PBE+D4 run on GaS, sheet, two layers, parallel, S over Ga finished: theoretical band gap = 2.10 eV
PET-MAD-S 1.6 (machine-learned potential) run on ordered Ga0.5Al0.5Sb (space group Cm) finished: bulk modulus = 50 GPa
LDA run on HfSeTe, sheet finished: work function = 5.08 eV
PBE+D3(BJ) run on BiSbSe2Te, nanosheet, two monolayers in the same orientation, selenium above selenium finished: binding energy of the two layers = 0.223 J/m²
LDA run on MoReS2Se2 (space group Cm) finished: density of states within about 0.4 eV of the Fermi level = 0.395 states/eV per atom
PBE run on Ni2AgCuSn4 (space group P2/m) finished: density of states within about 0.4 eV of the Fermi level = 0.477 states/eV per atom
PBEsol run on Ba2F2BrCl (space group P4mm), m/n superlattice, m = 1, n = 1 finished: static permittivity = 9.3
PBE run on cubic barium titanium oxide (space group Pm-3m) (remark: doubtful) finished: hole mass (harmonic mean over directions) = 1.143 m_e
LDA run on VSnS4 (space group P-3m1) finished: net moment = 0.16 μB per atom
PBE+D3(BJ) run on GaSe, sheet finished: lattice constant a = 3.770 Å, mean distance to the nearest neighbour = 2.461 Å, height between the outermost atoms = 4.809 Å
PBE run on Mg2RbAgF6 (space group P4/mmm), m/n superlattice, m = 2, n = 2 finished: mean electron mass = 0.76 electron masses
PET-MAD-S 1.6+D3(BJ) (machine-learned potential) run on ordered In0.5Ga0.5Se, nanosheet, 180°-twisted bilayer, Se-on-Se stacking finished: binding energy of the two layers = 0.170 J/m²
PBE run on LaLuTa2O8 (space group C2), 1 + 1 superlattice finished: volume = 13.0 Å³ per atom
r2SCAN run on A-type scandium(III) oxide finished: mean electron mass = 0.91 electron masses
r2SCAN run on FeRuCo2Ni2 (space group Pm), m/n superlattice, m = 1, n = 1 finished: net moment = 1.38 μB per atom
r2SCAN+D3(BJ) run on In2GaAlAs4 (space group Pm) (remark: doubtful: it includes the strain energy of another functional's geometry) finished: energy of formation = -0.40 eV per atom
rVV10 run on GeBi2SeTe3, nanosheet, parallel-stacked bilayer, Se on top of Bi (remark: doubtful) finished: work function = 4.26 eV
PET-MAD-S 1.6 (machine-learned potential) run on ZnPbHg2S2Te2 (space group P3m1), m/n superlattice, m = 1, n = 1 finished: volume = 30.7 Å³ per atom
RPBE run on B2 muriate of potash finished: bulk modulus = 15 GPa [measured: bulk modulus = 22.2 GPa (CsCl structure, high-pressure phase, equation-of-state fit extrapolated to zero pressure, high-pressure X-ray diffraction)]
LDA (VWN) run on TaNbAsP (space group Imm2), 1 + 1 superlattice finished: theoretical band gap = 0.00 eV
MACE-MPA-0 (machine-learned potential) run on HfGeSi2O8 (space group Imm2), m/n superlattice, m = 1, n = 1 finished: highest zone-centre vibration of the computed cell = 906.8 cm⁻¹
r2SCAN run on chalcopyrite zinc germanium diarsenide (space group I-42d) finished: theoretical band gap = 0.60 eV [measured: band gap = 1.15 eV (chalcopyrite, 300 K)]
rev-vdW-DF2 run on orthorhombic silicon(IV) sulfide finished: volume = 24.1 Å³ per atom [measured: volume = 24.96 Å³/atom (diffraction)]
PBEsol run on CoNiCu2Al4 (space group P4/mmm), m/n superlattice, m = 2, n = 2 finished: net moment = 0.06 μB per atom